Computed values

At the HSE06 hybrid DFT level, rock salt strontium selenide [Fm-3m, No. 225] (biaxial ε∥ = -1.2%, (001) plane) shows a calculated direct band gap of 3.692 eV. In experiments on unstrained SrSe (NaCl structure, Fm-3m), the smallest direct gap is 4.47 eV (2 K, at X).

According to HSE06 hybrid DFT, Mg2Zn2SSe3 [P3m1] (+2% uniaxial strain along [11-20]) has a calculated direct band gap of 2.613 eV.

At the r2SCAN+D4 level, lanthanum nitride [I-43m, No. 217] shows a calculated direct band gap of 1.016 eV.

According to HSE06 hybrid DFT, Ba2GaTaO6 [P4/mmm, No. 123] has a calculated direct band gap of 3.014 eV.

At the B3PW91 level, MgZnS2 [I41/amd] shows a calculated direct band gap of 2.720 eV.

According to HSE06 hybrid DFT, KRbLi2ZrTe4 [P2] has a calculated direct band gap of 2.319 eV.

At the AK13 level, CdZnSeTe [Cc, No. 9] shows a calculated direct band gap of 2.126 eV.

According to SCAN+rVV10, B4PAs2Sb [Pmm2, No. 25] (biaxial ε∥ = -0.5%, (100) plane) has a calculated direct band gap of 0.749 eV.

At the r2SCANh level, Rb2PdSe2 [Immm, No. 71] shows a calculated direct band gap of 2.288 eV.

At the DFT (PBEsol) level, SrSnF6 [Fm-3m, No. 225] shows a calculated direct band gap of 5.710 eV.

According to r2SCAN+D3(BJ), Sn3SiO8 [Cmmm] has a calculated direct band gap of 2.186 eV.

According to HSE06 hybrid DFT, CaZnHg4Se4Te2 [Cm, No. 8] (at a pressure of 4 GPa) has a calculated direct band gap of 1.196 eV.

At the GW (G₀W₀@r2SCAN) level, Ge2Te5 [C2/m, No. 12] shows a calculated direct band gap of 0.320 eV.

At the HSE06 hybrid DFT level, LuGaAl2O6 [R3m] shows a calculated direct band gap of 4.643 eV.

According to DD-RSH-CAM, Ba2Nb2O7 [C2/m] (+3% uniaxial strain along [010], other dimensions held) has a calculated direct band gap of 7.685 eV.

According to HSE06 hybrid DFT, HgZn2SeTe2 [Imm2, No. 44] (uniaxial ε_[010] = +1%, ε⊥ = 0) has a calculated direct band gap of 1.002 eV, an E(ε) − E(0) of 0.741 meV/atom and a uniaxial stress σ (positive in tension) of 0.810 GPa.

At the r2SCAN+D3(BJ) level, CsAlTe2 [C2/c, No. 15] shows a calculated direct band gap of 2.740 eV.

According to r2SCAN meta-GGA, HgPbSe [P3m1, No. 156] has a calculated direct band gap of 1.363 eV.

At the HSE06 hybrid DFT level, Cs2HgGeSe4 [I-42m] (-3.6% uniaxial strain along [110]) shows a calculated direct band gap of 2.522 eV.

According to N12, CdMg7S5Se3 [P3m1, No. 156] has a calculated direct band gap of 2.496 eV.

At the r2SCAN+rVV10+SOC level, KSc2NbO6 [C2/m, No. 12] shows a calculated direct band gap of 3.776 eV.

According to DFT-LDA, Mg2Zn2S3Te [Amm2] has a calculated direct band gap of 0.805 eV.

According to r2SCAN meta-GGA, Sr3CaSe8 [P2] has a calculated direct band gap of 0.847 eV.

According to HSE06 hybrid DFT, Pb5STe4 [C2/m, No. 12] has a calculated direct band gap of 1.093 eV.

At the evGW0@PBEsol level, beta-tellurium trioxide shows a calculated direct band gap of 3.349 eV.

According to r2SCAN+rVV10, lanthanum niobate [I41/amd, No. 141] has a calculated direct band gap of 4.834 eV. Experiment gives LaNbO4 (monoclinic fergusonite, C2/c) a band gap of 4.35 eV (powder, UV-vis diffuse reflectance).

At the HSE06 hybrid DFT level, Li2GaBTe4 [I-4, No. 82] shows a calculated direct band gap of 2.596 eV.

According to MS2, AuCNS [R3m, No. 160] has a calculated direct band gap of 1.782 eV.

According to DFT (PBEsol), Na2ScSbS4 [P2/m] has a calculated direct band gap of 1.470 eV.

At the DFT-LDA level, zinc blende aluminum nitride shows a calculated direct band gap of 4.614 eV. When AlN (F-43m) is measured, the smallest direct gap is 5.93 eV (film, spectroscopic ellipsometry).

At the DFT (PBEsol) level, KTlCu4Nb2S8 [Pm, No. 6] (biaxial ε∥ = +2%, (100) plane) shows a calculated direct band gap of 1.539 eV.

According to M06, HP3-silicon disulfide (biaxial ε∥ = -1.6%, (110) plane) has a calculated direct band gap of 5.048 eV.